DFT results

We ran PBE on Mn<sub>3</sub>NiZnO<sub>8</sub> (Cm) and found that its net magnetic moment is 0.5 μB/atom.

We ran an optimally tuned hybrid (PBE-based) on B<sub>4</sub>O<sub>4</sub>F<sub>4</sub> (I4/mmm) and found that its theoretical excess of the least direct gap over the band gap, by the optimally tuned hybrid is 0.03 eV, its tuned share of exact exchange at short range is 48.7 % and its spread of the Wannier function that it's tuned on is 4.39 Å².

When sulvanite-type VCu<sub>3</sub>Se<sub>4</sub> is calculated with r2SCAN, the density is 5.32 g/cm³, the energy above competing phases is -126 meV/atom and the cohesive energy is 3.88 eV/atom.

As measured, FeBaO3 (cubic perovskite, Pm-3m) has a saturation moment per atom of 0.7 μB (powder, in a saturating field, magnetisation). We ran r2SCAN+U on FeBaO<sub>3</sub> (R3m) and found that its net magnetic moment is 0.0 μB/atom.

Experiment gives HfSrO3 (Pnma) a band gap of 6.1 eV (film, spectroscopic ellipsometry). When HfSrO<sub>3</sub> (R-3) (start: r²SCAN) is calculated with G0W0 from r2SCAN, the least direct gap by G0W0 from r2SCAN is 6.74 eV and the excess of the least direct gap over the band gap by G0W0 from r2SCAN is 0.05 eV.

We ran r2SCAN+U on Mn<sub>4</sub>Li<sub>5</sub>O<sub>10</sub> (C2) and found that its formation energy is -2.1 eV/atom.

As measured, CuLuSe2 (trigonal, P-3) has a density of 7.35 g/cm³ (X-ray). We ran r2SCAN+rVV10 on CuLuSe<sub>2</sub> (P2<sub>1</sub>/c) and found that its density is 8.22 g/cm³, its energy above competing phases is 39 meV/atom and its cohesive energy is 4.86 eV/atom.

We ran r2SCAN on Cs<sub>2</sub>NaCoC<sub>6</sub>N<sub>6</sub> (Fm-3m) and found that its net magnetic moment is 0.0 μB/atom.

When Al<sub>4</sub>Th<sub>3</sub> (Immm) is calculated with r2SCAN, the largest atomic moment is 0.18 μB, the magnetisation is 0.07 T and the size of the spin polarisation at Fermi level is 9 %.

We ran r2SCAN+rVV10 on Ir<sub>2</sub>BiSbS<sub>2</sub> (P2<sub>1</sub>) and found that its formation energy is -0.5 eV/atom.

We ran r2SCAN on BeLiBO<sub>3</sub> (P2<sub>1</sub>) and found that its bulk modulus is 187 GPa, its shear modulus is 138 GPa and its Young's modulus is 331 GPa.

We ran r2SCAN on Sn<sub>5</sub>ZnLi<sub>2</sub> (I-42d) and found that its net magnetic moment is 0.0 μB/atom.

When W<sub>2</sub>PrB<sub>6</sub> (Immm) is calculated with PBE, the density is 9.84 g/cm³ and the states at Fermi level is 0.26 per eV per atom.

When Pt<sub>2</sub>La<sub>2</sub>SiAs (P-3m1) is calculated with r2SCAN, the formation energy is -1.3 eV/atom.

When Al<sub>3</sub>Pd<sub>2</sub>NiZr<sub>3</sub> (P-62m) is calculated with r2SCAN, the theoretical band gap is 0.0 eV.

When Fe3Al3O6(BO3)2 (P21/m) is calculated with r2SCAN, the formation energy is -2.5 eV/atom.

We ran r2SCAN on Rh<sub>2</sub>Ge (I4/mmm) and found that its theoretical band gap is 0.0 eV.

We ran PBE on MgSrGeSe<sub>4</sub> (Ama2) and found that its formation energy is -1.1 eV/atom.

Experimentally, Fe2O3 (R-3c) has an ordered moment of 5 μB (α, corundum, for Fe, approximate, neutron diffraction) and a saturation magnetisation of 0.00314 T (α (hematite, corundum type), weak moment of canted antiferromagnet). When hematite (Fe<sub>2</sub>O<sub>3</sub>) is calculated with r2SCAN, the largest atomic moment is 3.70 μB, the magnetisation is 0.00 T and the lead of parallel spins over the best other order is -397.9 meV per magnetic atom.

We ran HSE06 on ZrZnLa<sub>2</sub>O<sub>6</sub> (P2<sub>1</sub>/c) and found that its theoretical band gap is 5.5 eV.

When VCa<sub>2</sub>O<sub>4</sub> (I4<sub>1</sub>/acd) is calculated with r2SCAN+U, the theoretical band gap is 0.1 eV.

Experimentally, AlNaI4 (Pnma) has a volume of 41.29 Å³/atom (diffraction). We ran r2SCAN+rVV10 on AlNaI<sub>4</sub> (Pnma) and found that its volume is 40 Å³/atom.

We ran r2SCAN on Ni<sub>2</sub>BaAs<sub>4</sub> (I4/mmm) and found that its formation energy is -0.5 eV/atom.

We ran r2SCAN on CaC<sub>2</sub> (R-3m) and found that its net magnetic moment is 0.0 μB/atom.

When VInF<sub>6</sub> (Imma) is calculated with r2SCAN+U (remark: the magnetic order is undecided), the magnetisation is 0.15 T and the lead of parallel spins over the best other order is 0.1 meV per magnetic atom.

When AlZn<sub>2</sub>CuTe<sub>4</sub> (I-42m) is calculated with DD-r2SCANH with spin-orbit coupling, the theoretical band gap is 2.2 eV.

We ran r2SCAN on Sr4Ni3O9 (C2) and found that its largest atomic moment is 1.60 μB, its magnetisation is 0.00 T and its lead of parallel spins over the best other order is -1 meV per magnetic atom.

When HfGa2-type Al<sub>2</sub>Ti (spin-unpolarized) is calculated with r2SCAN, the theoretical band gap is 0.0 eV.

We ran PBE on OsRe (P-6m2) and found that its volume is 15 Å³/atom.

When TaCrSr<sub>2</sub>O<sub>6</sub> (I4/m) is calculated with PBE, the volume is 12 Å³/atom.

We ran r2SCAN on TiCsF<sub>4</sub> (P4/mmm) and found that its net magnetic moment is 0.0 μB/atom.

When Li2SrAs2 (I4/mmm) is calculated with HSE06 with spin-orbit coupling, the theoretical band gap is 0.2 eV.